First-principles data

formula & symmetry & measured & functional & result \\
\hline
Bi2Ge3O9 & P63/m & - & r²SCAN+SOC & spin-orbit-induced spin splitting in the valence band 0.00 meV; spin-splitting coefficient α$_{VB}$ 0.00 eV Å; conduction-band spin splitting 0.00 meV; conduction band spin splitting parameter α$_c$ 0.00 eV Å \\
La6As3P2S & C2/m & - & r²SCAN+rVV10 & C$_{44}$ 73.0 GPa; C$_{55}$ 39.2 GPa; C$_{66}$ 35.7 GPa; C$_{15}$ 17.6 GPa; C$_{25}$ -9.2 GPa; C$_{35}$ -7.5 GPa \\
C15H8N2OS & P21 & - & r²SCAN+rVV10 & electron effective mass m$_e$* along the b direction 3.9 m₀; electron effective mass along the c axis 32 m₀ \\
K$_3$NaMgCl$_6$ & R$\bar{3}$c & - & HSE & calculated smallest valence-to-conduction band separation at the same k-point 6.70 eV; calculated electronic band gap E$_g$ with SOC included 6.62 eV \\
CsRb$_2$Na$_3$I$_6$ & C2/m & - & r²SCAN+rVV10 & formation energy -1.57 eV/atom \\
Sr$_3$TiTa$_2$O$_9$ & C2/m & - & r²SCAN+U & magnitude of the Ti spin magnetic moment with spin-orbit coupling 0.70 μ_B \\
PtAg$_5$ & P$\bar{6}$2m & - & r²SCAN & formation energy -0.01 eV/atom \\
PbBi4S7 & Cm & - & r²SCAN+rVV10 & electron DOS effective mass 0.32 m₀; N$_C$ (300 K) 4.5e+18 cm^-3; energy separation to the next conduction band 0.21 eV; m$_h$ 0.90 m₀; valence-band density-of-states effective mass 1.4 m₀; valence band effective density of states N$_v$ at 300 K 4e+19 cm^-3 \\
trigonal Te & - & longitudinal speed of sound 2610 m/s, transverse speed of sound 1.41 km/s (polycrystal, 98% dense, ultrasonic pulse-echo), Debye temperature 152 K (calorimetric) & r²SCAN+rVV10 & B/G 1.57; P-wave velocity V$_P$ 2.72 km/s; shear sound velocity 1.60 km/s; mean sound velocity v$_m$ 1.77 km/s; Debye characteristic temperature 162 K; κ$_{min}$ 0.31 W m⁻¹ K⁻¹ \\
Hf$_5$Ir$_6$Zn & Immm & - & r²SCAN & absorptive part of the interband relative permittivity at 3 eV 17; absorptive part of the interband relative permittivity at 5 eV 14 \\
BaSrSn$_6$ & R$\bar{3}$m & - & r²SCAN & electric field gradient V$_{zz}$ at Ba 2.55 ×10²¹ V/m²; Ba quadrupolar asymmetry parameter η$_Q$ 0.00; magnitude of the Ba quadrupole coupling constant 14.6 MHz; Ba NQR frequency ν$_{NQR}$ (highest line) 7.29 MHz; electric field gradient V$_{zz}$ at Sr -0.93 ×10²¹ V/m²; Sr quadrupolar asymmetry parameter η$_Q$ 0.00 \\
Y$_5$Cu$_4$Zn & P4/mmm & - & r²SCAN & ε$_1$ at 633 nm -1.7; optical dielectric constant (imaginary part, 633 nm) 7.8 \\
SrLaAgTeSe$_2$ & Cmcm & - & r²SCAN+rVV10 & electron DOS effective mass 1.4 m₀; N$_C$ (300 K) 4e+19 cm^-3; energy separation to the next conduction band 0.12 eV; m$_h$ 0.68 m₀; valence-band density-of-states effective mass 1.6 m₀; valence band effective density of states N$_v$ at 300 K 5.1e+19 cm^-3 \\
Zr$_3$N$_2$ & P$\bar{3}$m1 & - & r²SCAN & ρ × λ (worst axis) 16.5 ×10⁻¹⁶ Ω m² \\
SrTeSe$_2$ & Pm & - & r²SCAN+rVV10 & energy separation between the two highest valence bands 0.95 eV \\
RbF$_3$ & P2$_1$2$_1$2$_1$ & - & r²SCAN & mean Bader atomic volume of rubidium 25.4 Å3; mean Bader atomic volume of fluorine 15.4 Å3 \\